Computed values

HSE06 hybrid DFT run on hexagonal Mg3YSc3 [No. 176], (0001) slab, d_slab = 13.1 Å finished: calculated VBM–CBM gap = 0.0 eV
HLE17 run on orthorhombic NaC [No. 71] finished: calculated VBM–CBM gap = 4.8 eV
GW (G0W0@PBE) run on rock-salt KCl [Fm-3m] finished: calculated VBM–CBM gap = 8.0 eV; vs experimental value: band gap 8.7 eV (rock salt, mostly low-temperature values)
r2SCAN+D3(BJ) run on orthorhombic TaNbW6S12Se4 [No. 44] finished: calculated VBM–CBM gap = 0.0 eV
HLE16 run on orthorhombic Ba4P2O [No. 64] finished: calculated VBM–CBM gap = 1.9 eV
AM05 run on monoclinic TaNbMoP3 [No. 8], (010) slab, d_slab = 8.2 Å finished: calculated VBM–CBM gap = 0.0 eV
HSE06 hybrid DFT run on Hf5RuRh4, (110)-oriented film, t ≈ 9 Å, outermost Rh atoms replaced with Ni finished: calculated VBM–CBM gap = 0.0 eV
WC run on monoclinic Ag4Ni5 [No. 12] finished: calculated VBM–CBM gap = 0.0 eV
HSE06 hybrid DFT run on tetragonal NdIrSi3 [No. 107] finished: calculated VBM–CBM gap = 0.0 eV
HISS+SOC run on cubic Cs2GeBr6 [No. 225], (111) slab, d_slab = 12.3 Å finished: calculated VBM–CBM gap = 2.7 eV
r2SCAN meta-GGA run on rhombohedral Ru2CoNi2Al3 [No. 160], (11-20) slab, d_slab = 8.2 Å finished: calculated VBM–CBM gap = 0.0 eV
HSE06 hybrid DFT run on NbAuAl [P-6m2], (11-20) surface, 13.1 Å film finished: calculated VBM–CBM gap = 0.0 eV
HSE06+D3 run on monoclinic ordered Hf0.6Zr0.4Se2 [No. 12], 2D slab, 1-layer slab finished: calculated VBM–CBM gap = 1.2 eV
HSE06 hybrid DFT run on orthorhombic Y3ZnN [No. 63], (100) slab, d_slab = 7.0 Å finished: calculated VBM–CBM gap = 0.0 eV
HSE06 hybrid DFT run on rhombohedral KZn4P3 [No. 166], (11-20) slab, d_slab = 6.0 Å finished: calculated VBM–CBM gap = 1.3 eV
HSE06 hybrid DFT run on triclinic K2Li2TiS4 [No. 1] finished: calculated VBM–CBM gap = 1.5 eV
PBEsol+D3(BJ) run on BaSrGe2 [Pmc21], (010) surface, 18.8 Å film finished: calculated VBM–CBM gap = 0.0 eV
DFT-LDA run on orthorhombic Ga2Te5 [No. 36], 2D slab, number of layers: 2 finished: calculated VBM–CBM gap = 0.8 eV; vs experimental value: Ga2Te5 (I4/m): smallest direct gap 1.36 eV (film, optical absorption corrected for scattering)
HSE12 run on monoclinic TaTe2 [No. 12] finished: calculated VBM–CBM gap = 0.0 eV; vs experimental value: band gap 0 eV (metallic, no gap)
HSE06 hybrid DFT run on monoclinic CaAgGa4 [No. 12], (110) slab, d_slab = 10.2 Å finished: calculated VBM–CBM gap = 0.0 eV
HSEsol run on Ti3Ni3GeSi2 [P-62m], (10-10) surface, 15.8 Å film finished: calculated VBM–CBM gap = 0.0 eV
PBEsol+D3 run on trigonal HgSbP [No. 156] finished: calculated VBM–CBM gap = 0.0 eV
r2SCAN meta-GGA run on monoclinic Mo5Ag [No. 10], (100) slab, d_slab = 10.7 Å finished: calculated VBM–CBM gap = 0.0 eV
HSEsol run on tetragonal Y2CoZn [No. 123], (110) slab, d_slab = 9.6 Å finished: calculated VBM–CBM gap = 0.0 eV
r2SCAN meta-GGA run on monoclinic PbSn4Se5 [No. 12], (100) slab, d_slab = 6.1 Å (remark: doubtful: the cells may differ in a second way, such as a distortion that only some of them made, so their differences needn't come from the stated change) finished: calculated VBM–CBM gap = 0.8 eV
r2SCAN meta-GGA run on tetragonal Pb4SnTe5 [No. 139], (100) slab, d_slab = 9.1 Å finished: calculated VBM–CBM gap = 0.9 eV; vs experimental value: Pb0.8Sn0.2Te (alloy, Fm-3m): band gap 0.21 eV (300 K, p-type, near-surface region, from extrapolation of capacitance curve, electrolyte capacitance-voltage)
HSE06 hybrid DFT run on orthorhombic V2Pt3Pd [No. 65], (010) slab, d_slab = 11.4 Å finished: calculated VBM–CBM gap = 0.0 eV
DFT (PBEsol) run on tetragonal Cs2NbCl4I2 [No. 139], (100) slab, d_slab = 7.7 Å finished: calculated VBM–CBM gap = 0.0 eV
HSE06 hybrid DFT run on orthorhombic Cu2HgSiSe2Te2 [No. 42] finished: calculated VBM–CBM gap = 0.7 eV
DFT (PBEsol) run on Rh2Co3 [R-3m], (10-11) surface, 8.9 Å film finished: calculated VBM–CBM gap = 0.0 eV
r2SCAN+D3(BJ) run on Ag6Cu3Al5Sn [Fmm2] finished: calculated VBM–CBM gap = 0.0 eV
PBEsol+DMFT run on monoclinic Sc2MnNiO6 [No. 14] (remark: not the ground state) finished: calculated VBM–CBM gap = 2.5 eV